Computed values

Y4Pt3Ga (Pmm2), +2% biaxial strain in the (001) plane, other dimensions held | LDA | density of electronic states g(E) within roughly 0.2 eV on either side of the Fermi level: 0.690 states/eV per atom
Ir3RhCo6 (P3m1) | HSE (remark: doubtful: the cell isn't fully relaxed) | volume per atom: 13.0 Å^3/atom
tetragonal CaAg6Ge2 (#123), (001)-plane biaxial strain: -2% | SOGGA | volume per atom: 18.0 Å^3/atom
orthorhombic Zn3SeTe2 (#21), +1.5% equibiaxial strain in (001), other strain components zero | r²SCAN | hole effective mass (harmonic mean over directions): 0.305 m_e | strain energy: 4.126 meV atom⁻¹ | average of the two in-plane principal stresses (tension taken as positive): 1.884 GPa
Ge2TeSe (P4/mmm), +1% uniaxial strain along [110] | r2SCAN+rVV10 | volume per atom: 24.4 Å^3/atom
monoclinic Sb4SSeTe4 (#8) | LDA (remark: doubtful: it includes the strain energy of another functional's geometry) | heat of formation: -0.14 eV/atom
orthorhombic Fe2Ir5Si (#55) | GGA-PBEsol (remark: not the ground state) | net magnetization: 0.83 Bohr magnetons per atom
tetragonal Al5PtCo2 (#139) | HSE | volume per atom: 13.1 Å^3/atom
tetragonal MnNbZn6 (#123) | WC | density of electronic states g(E) within roughly 0.2 eV on either side of the Fermi level: 0.406 states/eV per atom | degree of spin polarisation around E_F: -25.31 % | highest spin moment of any atom: 2.741 μ_B
rhombohedral Mn2S3 (#167), at a pressure of 1.5 GPa | mBEEF | density of electronic states g(E) within roughly 0.2 eV on either side of the Fermi level: 0.437 states/eV per atom | highest spin moment of any atom: 2.767 μ_B
orthorhombic Sc3Pb7 (#65) | r²SCAN | bulk modulus: 57 GPa
CoAg2Sb8 (P-1), on the lattice of CoNi2Sb8 | HSE | density of electronic states g(E) within roughly 0.4 eV on either side of the Fermi level: 0.352 states/eV per atom
rhombohedral Cd3Zn5Se4Te4 (#160) | HSE | calculated band gap E_g: 0.93 eV
tetragonal PbZnSe2 (#123) | SOGGA | heat of formation: -0.29 eV/atom
monoclinic IrPt2PdSi4 (#6), (010)-plane biaxial strain: -1% | r2SCAN+rVV10 | calculated band gap E_g: 0.00 eV
tetragonal ZrIr2Co (#123) | PET-OMat-S (machine-learned potential) (remark: without LO-TO splitting) | top zone-centre optical mode: 223 1/cm
orthorhombic Cs2Rh2NiS4 (#63) | r²SCAN | density: 4.746 g cm⁻³ | mean nearest-neighbour distance: 2.538 angstrom | unit-cell parameter a: 14.91 angstrom | unit-cell edge length b: 10.28 angstrom | lattice constant c: 6.009 angstrom
cubic Ag15P4S16Cl3 (#220) | HSE | calculated minimum direct band gap: 2.564 eV
titanite-type CaGe2O5 (#15) | AK13 (remark: doubtful) | hole effective mass (harmonic mean over directions): 3.120 m_e
monoclinic Cl (#14) | DD-RSH-CAM | calculated band gap E_g: 5.17 eV
akermanite Ca2MgSi2O7 | SCAN | lowest photon energy hν with α ≥ 10 μm⁻¹: 6.461 eV | reflectance at 589 nm: 6.498 % | real refractive index (589 nm): 1.684 | Im(ñ) at 589 nm: 0.000 | real refractive index (193 nm): 2.019 | Im(ñ) at 193 nm: 0.142; vs experiment: refractive index = 1.65 (akermanite, at 589 nm, single value)
rhombohedral KSbF6 (#148) | GGA-PBEsol | heat of formation: -2.55 eV/atom
monoclinic TiNi2Al5 (#10) | r2SCAN+rVV10 | density of electronic states g(E) within roughly 0.2 eV on either side of the Fermi level: 0.547 states/eV per atom
SnSiO4 (P312), +3% biaxial strain in the (0001) plane, other dimensions held | HSE | calculated band gap E_g: 3.79 eV
monoclinic ordered Ta0.2Nb0.8Ru (#10), uniaxially strained by +0.8% along [001] | PET-OMat-S (machine-learned potential) | volume per atom: 16.1 Å^3/atom
AlB2-type ZrB2 (#191), uniaxially strained by -1% along [0001] | r²SCAN | unit-cell parameter a: 3.173 angstrom | lattice constant c: 3.517 angstrom | density: 6.111 g cm⁻³ | mean nearest-neighbour distance: 2.068 angstrom | minimum first-shell distance around Zr: 2.539 angstrom | longest Zr–neighbour distance in the first coordination sphere: 2.539 angstrom; vs experiment: unstrained ZrB2 (P6/mmm): a = 3.169, c = 3.53 Å, density = 6 g/cm³
LaHI2 (P63/mmc) | HSE12s | calculated band gap E_g: 3.96 eV
orthorhombic BaCeGe2 (#63) | GGA-PBEsol | net magnetization: 0.25 Bohr magnetons per atom
tetragonal Pb2ZnOsO6 (#87) | r²SCAN | volume per atom: 12.6 Å^3/atom
monoclinic NaSbS2 (#12), (001)-plane biaxial strain: +3% | r²SCAN (remark: doubtful) | strain energy: 10.32 meV atom⁻¹
cubic Sc2Nb2O7 (#227) | HSE | calculated band gap E_g: 0.00 eV
tetragonal Ti4N3 (#139) | PBEsol+DMFT | calculated band gap E_g: 0.00 eV